Calculated properties

HfTi4N5 (space group I4/m)
functional: GFN1-xTB (tight binding)
volume: 9.3 Å³/atom

MgBi2TiO6 (space group R-3), -3% biaxial strain in the (0001) plane
functional: SevenNet-0+D3(BJ) (machine-learned potential)
volume: 11.8 Å³/atom

Nb4CN3 (space group Cmmm)
functional: GGA-PBE
volume: 11.0 Å³/atom

In4PAs2Sb (space group Amm2), [010] axis strained uniaxially by +0.8%
functional: r²SCAN
volume: 29.6 Å³/atom

HgZnSe2 (space group P3m1)
functional: PET-OMat-S (machine-learned potential)
volume: 27.1 Å³/atom

W3SeO12 (space group Pmmm)
functional: GGA-PBE
volume: 13.4 Å³/atom

β-GaS (space group P63/mmc)
functional: r2SCAN+D4
volume: 21.6 Å³/atom
experiment: volume 21.57 Å³/atom (diffraction)

ScAlTa2O8 (space group Imm2)
functional: GGA-PBE
volume: 11.4 Å³/atom

Pb2SeTe (space group R-3m)
functional: GGA-PBE
volume: 32.4 Å³/atom

ThPd2H2 (space group P6/mmm)
functional: r²SCAN
volume: 13.6 Å³/atom

elemental tin (space group P63/mmc)
functional: LAK
volume: 38.0 Å³/atom
experiment: Sn (I41/amd): volume 27.06 Å³/atom (298 K, diffraction)

Ba2SnTiO6 (space group Amm2), [001] axis strained uniaxially by +1.5%
functional: rigid-ion Morse (force field)
remark: doubtful
volume: 13.5 Å³/atom

Hf3SnO8 (space group Cmmm)
functional: GGA-PBE
volume: 11.1 Å³/atom

InGaSb2 (space group P3m1)
functional: PET-OMAD-S (machine-learned potential)
volume: 31.5 Å³/atom

Sn8C5Ge3 (space group Pm), external pressure of 10 GPa
functional: r²SCAN
volume: 17.4 Å³/atom

PbNaO2 (space group P4/mmm)
functional: r²SCAN
volume: 13.8 Å³/atom

SrCaCd4Bi4 (space group P2/m)
functional: SevenNet-l3i5 (machine-learned potential)
volume: 32.9 Å³/atom

disodium tungstate (space group Cmcm)
functional: LDA
volume: 14.2 Å³/atom
experiment: Na2WO4 (Fd-3m): volume 13.59 Å³/atom (298 K, diffraction)

FeCoGeSi (space group P21)
functional: PET-OMat-S (machine-learned potential)
volume: 11.7 Å³/atom

ZrW3Si4 (space group Pmm2)
functional: GGA-PBEsol
volume: 15.3 Å³/atom

aluminium, external pressure of 4 GPa
functional: SevenNet-l3i5 (machine-learned potential)
volume: 15.7 Å³/atom
experiment: Al (Fm-3m) at ambient pressure: volume 16.60 Å³/atom (diffraction)

FeCoNi2 (space group R-3m), -1% isotropic strain within the (0001) plane
functional: GGA-PBEsol
volume: 10.4 Å³/atom

WMoS4 (space group P-3m1)
functional: PBE+D3(BJ)
volume: 17.3 Å³/atom

In4SbBi3 (space group Pmma), Pmma configuration, 25% heteroatomic pairs
functional: PBE+D3(BJ)
volume: 29.3 Å³/atom

RbMnBO3 (space group P213)
functional: PBE+U
volume: 15.8 Å³/atom

Ga4PAs3 (space group Pm)
functional: GFN1-xTB (tight binding)
volume: 23.6 Å³/atom

NbMoSe2Te2 (space group P2/m)
functional: GGA-PBE
volume: 26.2 Å³/atom

Cu2PbGeSe4 (space group I-4)
functional: GGA-PBE
volume: 26.2 Å³/atom

In4TeSe2S (space group P3m1)
functional: PET-MAD-S 1.6+D3(BJ) (machine-learned potential)
volume: 29.8 Å³/atom

Mg2ZnO3 (space group C2/m), +0.75% isotropic strain within the (001) plane
functional: GGA-PBE
volume: 9.9 Å³/atom

CdZnSe2 (space group R3m)
functional: Stillinger-Weber (force field)
volume: 25.1 Å³/atom

PdFe (space group Pm-3m)
functional: GGA-PBEsol
remark: not the ground state
volume: 13.6 Å³/atom